First-principles data

Q: What does SevenNet-l3i5 (machine-learned potential) give for yttrium scandium aluminum nitride (YScAlN$_3$) [P2$_1$, no. 4]?
A: The shear modulus (VRH average) is 48.72 GPa and the aggregate Young's modulus Y (VRH) is 129.8 GPa.

Task: estimate the SevenNet-l3i5 (machine-learned potential) result for yttrium gallium nitride (Y$_2$GaN$_3$) [P3m1, no. 156].
Answer: shear modulus (VRH average) 19.05 GPa, aggregate Young's modulus Y (VRH) 54.11 GPa, C$_{11}$ 158.6 GPa, C$_{12}$ 86.52 GPa, C$_{13}$ 113.6 GPa and C$_{33}$ 110.6 GPa

Task: estimate the DFT (LDA) result for metacinnabar (HgS).
Answer: shear modulus (VRH average) 15.89 GPa, aggregate Young's modulus Y (VRH) 44.06 GPa, C$_{11}$ 75.93 GPa, C$_{12}$ 59.49 GPa, C$_{44}$ 24.64 GPa and Voigt-Reuss-Hill Poisson ratio ν$_{VRH}$ 0.387
In experiments on HgS (F-43m), the C11 is 81.3 GPa (cubic), the C12 is 62.2 GPa (cubic) and the C44 is 26.4 GPa (β, 300 K).

Task: estimate the DFT-PBE result for SiC$_3$ [P$\bar{4}$m2, no. 115].
Answer: shear modulus (VRH average) 260.1 GPa, aggregate Young's modulus Y (VRH) 593.5 GPa, C$_{11}$ 630.0 GPa, C$_{12}$ 21.69 GPa and C$_{13}$ 132.2 GPa

Q: What does PET-OMat-S (machine-learned potential) give for yttrium scandium indium nitride (YSc$_6$InN$_8$) [C2/m, no. 12]?
A: The shear modulus (VRH average) is 130.9 GPa and the aggregate Young's modulus Y (VRH) is 317.3 GPa.

Task: estimate the PET-OMat-S (machine-learned potential) result for intermetallic MnFeCo$_3$Ni$_3$ [P$\bar{4}$m2, no. 115].
Answer: shear modulus (VRH average) 81.46 GPa, aggregate Young's modulus Y (VRH) 210.4 GPa, C$_{11}$ 223.3 GPa, C$_{12}$ 127.1 GPa, C$_{13}$ 147.6 GPa and C$_{33}$ 225.0 GPa

Task: estimate the PET-OMat-S (machine-learned potential) result for intermetallic ScNaInHg [P4/nmm, no. 129].
Answer: shear modulus (VRH average) 21.18 GPa, aggregate Young's modulus Y (VRH) 54.97 GPa, C$_{11}$ 80.27 GPa, C$_{12}$ 16.36 GPa, C$_{13}$ 39.60 GPa and C$_{33}$ 56.21 GPa

Task: estimate the PW91 result for zinc blende InP.
Answer: shear modulus (VRH average) 31.84 GPa, aggregate Young's modulus Y (VRH) 81.36 GPa, C$_{11}$ 88.69 GPa, C$_{12}$ 47.10 GPa and C$_{44}$ 42.36 GPa
Measurements on it find a shear modulus of 34.3 GPa (isotropic average of measured elastic constants), a Young's modulus of 93.8 GPa (zincblende, isotropic polycrystal average), a C11 of 102.2 GPa (zinc blende, 300 K), a C12 of 57.3 GPa (zinc-blende, single crystal, 298 K, average of three measurements, ultrasound velocity) and a C44 of 45.6 GPa (zincblende, 300 K).

Q: What does SevenNet-0 (machine-learned potential) give for intermetallic NiCuAl$_2$ [P4/mmm, no. 123] (remark: doubtful: it relaxed to a cell whose proportions differ from the given one's by over 8%)?
A: The shear modulus (VRH average) is 25.54 GPa, the aggregate Young's modulus Y (VRH) is 72.53 GPa, the C$_{11}$ is 216.7 GPa, the C$_{12}$ is 122.6 GPa, the C$_{13}$ is 138.2 GPa and the C$_{33}$ is 151.5 GPa.

Q: What does EAM (force field) give for intermetallic AgNiAl$_2$ [P$\bar{6}$m2, no. 187] (remark: doubtful: it relaxed to a cell whose proportions differ from the given one's by over 8%)?
A: The shear modulus (VRH average) is 32.34 GPa, the aggregate Young's modulus Y (VRH) is 87.84 GPa, the C$_{11}$ is 163.6 GPa, the C$_{12}$ is 92.37 GPa, the C$_{13}$ is 69.73 GPa and the C$_{33}$ is 144.1 GPa.

Task: estimate the DFT-PBEsol result for zirconium hafnium oxide (ZrHf$_2$O$_6$) [C222, no. 21].
Answer: shear modulus (VRH average) 11.28 GPa, aggregate Young's modulus Y (VRH) 32.16 GPa, Voigt-Reuss-Hill Poisson ratio ν$_{VRH}$ 0.426, polycrystalline P-wave velocity 4.629 km s⁻¹ and transverse sound velocity v$_t$ of the polycrystalline aggregate 1.662 km s⁻¹

Q: What does MACE-MPA-0 (machine-learned potential) give for Al$_2$NP [R3m, no. 160]?
A: The shear modulus (VRH average) is 53.11 GPa, the aggregate Young's modulus Y (VRH) is 137.8 GPa, the C$_{11}$ is 174.6 GPa, the C$_{12}$ is 76.62 GPa, the C$_{13}$ is 67.11 GPa and the C$_{33}$ is 262.1 GPa.

Task: estimate the SevenNet-0 (machine-learned potential) result for indium aluminum oxide (InAlO$_3$) [R3c, no. 161].
Answer: shear modulus (VRH average) 81.37 GPa, aggregate Young's modulus Y (VRH) 209.0 GPa, C$_{11}$ 325.5 GPa, C$_{12}$ 140.5 GPa, C$_{13}$ 86.83 GPa and C$_{33}$ 218.6 GPa

Q: What does DFT (LDA) give for barium titanium oxide (BaTiO$_3$) [Pm$\bar{3}$m, no. 221] (cell parameters taken from PbTiO$_3$)?
A: The shear modulus (VRH average) is 143.5 GPa, the aggregate Young's modulus Y (VRH) is 358.8 GPa, the C$_{11}$ is 425.4 GPa, the C$_{12}$ is 146.1 GPa and the C$_{44}$ is 146.1 GPa.
When unstrained BaTiO3 (cubic, Pm-3m) is measured, the Young's modulus is 120 GPa (ceramic, above Tc), the C11 is 214 GPa, the C12 is 140 GPa and the C44 is 108 GPa (single crystal, paraelectric phase). When unstrained BaTiO3 (tetragonal, P4mm) is measured, the shear modulus is 67 GPa (polycrystal, 293 K).

Task: estimate the PET-OMat-S (machine-learned potential) result for rock salt ZrN [Fm$\bar{3}$m, no. 225].
Answer: shear modulus (VRH average) 129.2 GPa, aggregate Young's modulus Y (VRH) 328.4 GPa, C$_{11}$ 485.1 GPa, C$_{12}$ 115.3 GPa, C$_{44}$ 101.3 GPa and Voigt-Reuss-Hill Poisson ratio ν$_{VRH}$ 0.271
Measurements on it find a shear modulus of 157 GPa (cubic rocksalt), a Young's modulus of 510 GPa (fcc), a C11 of 471 GPa (rock salt), a C12 of 88 GPa (rock salt), a C44 of 138 GPa (rock salt) and a Poisson's ratio of 0.25.

Task: estimate the MACE-MPA-0 (machine-learned potential) result for intermetallic MgLu$_4$Pd$_2$Zn [R$\bar{3}$m, no. 166].
Answer: shear modulus (VRH average) 26.48 GPa, aggregate Young's modulus Y (VRH) 71.28 GPa, C$_{11}$ 117.2 GPa, C$_{12}$ 61.83 GPa, C$_{13}$ 55.95 GPa and C$_{33}$ 112.9 GPa

Q: What does DFT-r2SCAN give for hexagonal BaI$_2$?
A: The shear modulus (VRH average) is 9.67 GPa, the aggregate Young's modulus Y (VRH) is 25.55 GPa, the C$_{11}$ is 36.74 GPa, the C$_{12}$ is 21.65 GPa and the C$_{13}$ is 17.26 GPa.

Task: estimate the SevenNet-0 (machine-learned potential) result for barium aluminum tantalum oxide (Ba$_2$AlTaO$_6$) [P4/mmm, no. 123].
Answer: shear modulus (VRH average) 96.47 GPa, aggregate Young's modulus Y (VRH) 238.0 GPa, C$_{11}$ 285.3 GPa, C$_{12}$ 100.7 GPa, C$_{13}$ 96.89 GPa and C$_{33}$ 200.7 GPa

Q: What does PET-OMAD-S (machine-learned potential) give for Y2Sc3N5 [R-3m]?
A: The shear modulus (VRH average) is 144.4 GPa, the aggregate Young's modulus Y (VRH) is 343.5 GPa, the C$_{11}$ is 374.1 GPa, the C$_{12}$ is 94.94 GPa, the C$_{13}$ is 84.61 GPa and the C$_{33}$ is 384.6 GPa.

Task: estimate the PET-MAD-S 1.6+D3(BJ) (machine-learned potential) result for CdZn$_3$S$_3$Se [P3m1, no. 156].
Answer: shear modulus (VRH average) 26.35 GPa, aggregate Young's modulus Y (VRH) 70.13 GPa, C$_{11}$ 104.4 GPa, C$_{12}$ 52.25 GPa, C$_{13}$ 43.87 GPa and C$_{33}$ 134.1 GPa

Q: What does DFT-PBE give for hexagonal WO3 [P6/mmm]?
A: The shear modulus (VRH average) is 113.4 GPa, the aggregate Young's modulus Y (VRH) is 281.5 GPa, the C$_{11}$ is 378.5 GPa, the C$_{12}$ is 86.65 GPa and the C$_{13}$ is 31.88 GPa.

Q: What does MACE-MPA-0 (machine-learned potential) give for CoIrNiSi6 [P3m1]?
A: The shear modulus (VRH average) is 44.44 GPa, the aggregate Young's modulus Y (VRH) is 122.9 GPa, the C$_{11}$ is 229.1 GPa, the C$_{12}$ is 138.8 GPa, the C$_{13}$ is 144.4 GPa and the C$_{33}$ is 264.1 GPa.

Task: estimate the DFT-r2SCAN result for CsLiCrO4 [F-43m].
Answer: shear modulus (VRH average) 14.66 GPa, aggregate Young's modulus Y (VRH) 39.10 GPa, C$_{11}$ 50.79 GPa, C$_{12}$ 33.27 GPa and C$_{44}$ 20.70 GPa

Task: estimate the SevenNet-0 (machine-learned potential) result for MgCd2ZnO4 [P3m1].
Answer: shear modulus (VRH average) 24.82 GPa, aggregate Young's modulus Y (VRH) 68.86 GPa, C$_{11}$ 134.5 GPa, C$_{12}$ 81.44 GPa, C$_{13}$ 81.67 GPa and C$_{33}$ 160.3 GPa

Q: What does PET-OMat-S (machine-learned potential) give for beryllium mercury oxide (BeHg$_3$O$_4$) [I$\bar{4}$2m, no. 121]?
A: The shear modulus (VRH average) is 17.80 GPa, the aggregate Young's modulus Y (VRH) is 50.44 GPa, the C$_{11}$ is 122.6 GPa, the C$_{12}$ is 92.80 GPa, the C$_{13}$ is 89.85 GPa and the C$_{33}$ is 119.7 GPa.

Task: estimate the SevenNet-0 (machine-learned potential) result for LaNi$_3$B$_4$O$_{12}$ [R32, no. 155].
Answer: shear modulus (VRH average) 17.42 GPa, aggregate Young's modulus Y (VRH) 49.23 GPa, C$_{11}$ 149.5 GPa, C$_{12}$ 134.1 GPa, C$_{13}$ 58.53 GPa and C$_{33}$ 104.7 GPa

Task: estimate the DFT-r2SCAN result for zinc tungsten oxide (Zn$_6$WO$_8$) [Fm$\bar{3}$m, no. 225] (remark: doubtful).
Answer: shear modulus (VRH average) 45.44 GPa, aggregate Young's modulus Y (VRH) 122.0 GPa, C$_{11}$ 168.1 GPa, C$_{12}$ 109.2 GPa, C$_{44}$ 60.76 GPa and Voigt-Reuss-Hill Poisson ratio ν$_{VRH}$ 0.342

Task: estimate the DFT-PBEsol result for potassium lithium sulfide (KLiS) [P6$_3$/mmc, no. 194].
Answer: shear modulus (VRH average) 20.96 GPa, aggregate Young's modulus Y (VRH) 50.80 GPa, C$_{11}$ 68.55 GPa, C$_{12}$ 18.62 GPa and C$_{13}$ 15.49 GPa

Q: What does MACE-MPA-0 (machine-learned potential) give for zinc tantalum oxide (Zn$_2$Ta$_2$O$_7$) [Fd$\bar{3}$m, no. 227]?
A: The shear modulus (VRH average) is 71.62 GPa, the aggregate Young's modulus Y (VRH) is 183.5 GPa, the C$_{11}$ is 258.7 GPa, the C$_{12}$ is 79.85 GPa, the C$_{44}$ is 61.71 GPa and the Voigt-Reuss-Hill Poisson ratio ν$_{VRH}$ is 0.281.

Task: estimate the PET-OMat-S (machine-learned potential) result for Pd$_8$GeSi$_7$ [Pm, no. 6].
Answer: shear modulus (VRH average) 50.44 GPa and aggregate Young's modulus Y (VRH) 135.1 GPa

Task: estimate the PET-MAD-S 1.6 (machine-learned potential) result for Cs$_2$Au$_2$Br$_5$I [Fmm2, no. 42].
Answer: shear modulus (VRH average) 7.58 GPa and aggregate Young's modulus Y (VRH) 19.81 GPa

Task: estimate the DFT-PBE result for LaOH [Fddd, no. 70].
Answer: shear modulus (VRH average) 34.56 GPa and aggregate Young's modulus Y (VRH) 91.08 GPa